DFT results

Task: estimate the vdW-DF2 result for monoclinic GaBr3 [P21/c].
Answer: volume 35.2 Å³ per atom
In the lab, it shows a volume of 32.76 Å³/atom (diffraction).